Simulation summary

At the HSE06@PBE level, ZnGeN$_{2}$ in P2$_{1}$/c, No. 14 shows a calculated lowest direct bandgap of 2.934 eV. In the lab, ZnGeN2 (Pna21) shows a band gap of 3.2 eV (powder, diffuse reflectance at room temperature).